Simulation summary

crystal; symmetry; case; method; remark; average volume per atom [Å3/atom]; expt.
Sc6Ni2Ga3Sn; I4mm, no. 107; -; r2SCAN; -; 18.3; -
carbon dioxide (CO2); Pa-3, no. 205; -; r2SCAN+rVV10; -; 13.1; volume = 14.82 Å³/atom (150 K, diffraction)
Ti2TaCu6; P6/mmm, no. 191; at 4.5 GPa; SevenNet-0 (machine-learned potential); -; 13.1; -
IrRh3Pt12; Imm2; -; r2SCAN; -; 16.2; -
BaLa2Ir; R-3m, no. 166; -0.5% biaxial strain in the (0001) plane; r2SCAN; -; 41.1; -
ordered GeAs0.5P0.5; Amm2, no. 38; -; r2SCAN; -; 19.1; -
CSi5; P3m1; -; r2SCAN; -; 16.7; -
CF5NS2; P-1, no. 2; at 6 GPa; rev-vdW-DF2; -; 11.8; CF5NS2 (P-1) at ambient pressure: volume = 15.72 Å³/atom (diffraction)
KHTeO3; P-1; -; r2SCAN; -; 16.4; -
Ag4Au5Mn; P2/m, no. 10; -; r2SCAN+rVV10; not the ground state; 16.9; -
DyHO2; P21/m, no. 11; -; r2SCAN; -; 11.1; -
KAcFeH6; P3m1, no. 156; -; PET-OMat-S (machine-learned potential); -; 11.8; -
NbPt3S3Se5; P3m1; +1.5% uniaxial strain along [0001]; r2SCAN+D3(BJ); -; 21.0; -
Nb4W2Mo3; P-3m1; +1% biaxial strain in the (0001) plane; PBEsol; -; 16.4; -
CsInI3; R-3, no. 148; -1.5% biaxial strain in the (0001) plane; CHGNet 0.3.0 (machine-learned potential); -; 51.4; -
chalcopyrite silver aluminium sulfide; -; -2% biaxial strain in the (100) plane; BEEF-vdW; -; 21.7; unstrained AgAlS2 (I-42d): volume = 20.80 Å³/atom (diffraction)